DFT results

lithium bromide in P63/mmc by r²SCAN → calculated density 3.52 g/cm^3, decomposition energy ΔEd (compound minus competing phases) 17 meV atom⁻¹, E_coh per atom 3.18 eV atom⁻¹ [observed: LiBr (Fm-3m): cohesive energy 614 kJ/mol (heats of formation); LiBr (rock-salt, Fm-3m): density 3.46 g/cm³]
FeIr in P4/mmm, no spin by r²SCAN → mean atomic volume 12.2 Å^3/atom
Au20Te3S7 in P2 by HSEsol → theoretical energy band gap 0.51 eV
RbTlO in C2/m by HSE06 → theoretical energy band gap 1.96 eV
CsCu2AsO4 in I41/amd, no spin by r²SCAN → E_form -1.19 eV atom⁻¹
CaMgSi in P4/nmm by PBE → E_form -0.42 eV atom⁻¹
NaPaO3 in Im-3 by r²SCAN → calculated density 6.77 g/cm^3, decomposition energy ΔEd (compound minus competing phases) 21 meV atom⁻¹, E_coh per atom 6.49 eV atom⁻¹
InP3 in R-3m by r2SCAN+rVV10 → E_form -0.15 eV atom⁻¹
calcite-type scandium borate in R-3c by HSE06 → theoretical energy band gap 6.30 eV
CsFeO2 in Pnma by r²SCAN → largest atom-resolved magnetic moment 3.47 μB, volume magnetization μ0M 0.00 T, magnetic energy difference ΔE = E_other − EFM (lowest-energy other order) -507 meV per magnetic atom [observed: CsFeO2 (Pbca): ordered moment 3.9 μB (for Fe, neutron powder diffraction)]
RbNiMoCl6 in P2221 by r2SCAN+U+rVV10 → mean atomic volume 27.7 Å^3/atom
RuSn2 in I4/mcm by r²SCAN → total magnetic moment per atom 0.00 μ_B/atom
CrWO3F3 in R3 by r²SCAN → calculated density 5.40 g/cm^3, decomposition energy ΔEd (compound minus competing phases) 1 meV atom⁻¹, E_coh per atom 5.53 eV atom⁻¹
SmAgAs2 in Pnma by PBEsol → PBEsol band gap excluding f states (at the Hubbard-I valence) 0.0 eV
lithium manganese(III) oxide in P21/c, double counting: following, kelvin: 1200 by PBEsol+DMFT at 1200 K, paramagnetic → DMFT-calculated electronic gap of the paramagnet 1.5 eV, largest screened local moment along one axis from paramagnetic DMFT 3.9 μB, largest single-axis instantaneous local moment from dynamical mean-field theory 3.98 μB
Cs2CuVCl6 in P-3m1 by r2SCAN+U+rVV10 (remark: the magnetic order is undecided) → largest atom-resolved magnetic moment 1.82 μB, volume magnetization μ0M 0.09 T